Simulation summary

* La2ScFeO6 (P4/mmm): GGA-PBEsol (remark: doubtful: it includes the strain energy of another functional's geometry) E_form -3.0 eV per atom
* ordered Ge1.5Si1.5N4 (Pm, no. 6), (100) plane strained biaxially by +0.75%: GGA-PBE cell volume per atom 12 Å³/atom
* CuAu-ordered GaP0.5As0.5 (P-4m2, no. 115): HSE06@PBE computed bandgap 1.8 eV [experimental value: GaP0.5As0.5 (alloy, F-43m): band gap 2.0 eV (300 K)]
* ordered Ta0.5Nb0.5N (Pmm2, no. 25), (001) plane strained biaxially by +1%: GGA-PBEsol strain energy 4.941 meV per atom, mean in-plane stress (negative in compression) 7.622 GPa
* La2FeAlO6 (P4/mmm), at 20 GPa: GGA-PBEsol cell length a 3.669 Å, unit-cell edge length c 7.390 Å, mass density 7.620 g/cm^3, ⟨dNN⟩ 1.986 Å, minimum distance from Al to its nearest neighbors 1.831 Å, longest Al bond length in the first coordination shell 1.835 Å
* rock-salt VO (Fm-3m): GGA-PBEsol density of electronic states g(E) within roughly 0.2 eV on either side of the Fermi level 1.131 states/eV per atom, average band velocity magnitude at EF 4.517 10⁵ m/s
* ZrVSi2 (P21/m): PET-MAD-S 1.6 (machine-learned potential) (remark: without LO-TO splitting) highest phonon wavenumber at q = 0 (without LO–TO splitting) 449 cm^-1
* Ga5InP6 (Cm, no. 8), shear strain of +3.6% between the [100] and [001] directions: PBEsol+D3(BJ) computed Eg^dir 1.020 eV
* CuGe2SnO5 (P3m1, no. 156), +1.5% (0001) biaxial strain, out-of-plane dimension fixed: rev-vdW-DF2 density of electronic states g(E) within roughly 0.2 eV on either side of the Fermi level 0.263 states/eV per atom, spin polarization ratio near the Fermi energy -35.76 %, largest single-site spin moment (m_max) 0.141 Bohr magnetons, strain energy 4.916 meV per atom, mean in-plane stress (negative in compression) 3.744 GPa
* Cd3Zn2Mg3Te8 (Pm, no. 6): GGA-PBE (remark: doubtful: it includes the strain energy of another functional's geometry) E_form -0.6 eV per atom
* VNbO5 (Cm, no. 8): r²SCAN (remark: doubtful: it includes the strain energy of another functional's geometry) E_form -2.6 eV per atom
* SnHfO4 (Cmmm, no. 65), ε_[010] = -1.5%, uniaxial: PET-MAD-S 1.6 (machine-learned potential) cell volume per atom 12 Å³/atom
* Ga4PAs2Sb (Pm, no. 6): GGA-PBEsol cell volume per atom 24 Å³/atom
* NaBiF2Br2 (P4mm), -1% biaxial strain in the (001) plane: HSE computed Eg^dir 2.287 eV
* CoMo2 (Fm-3m, no. 225): EAM (force field) (remark: doubtful: the cell is unstable against strain in DFT) bulk modulus 160 GPa
* GeSiO4 (P21), -2.4% biaxial strain in the (100) plane: PBE+D3 cell volume per atom 13 Å³/atom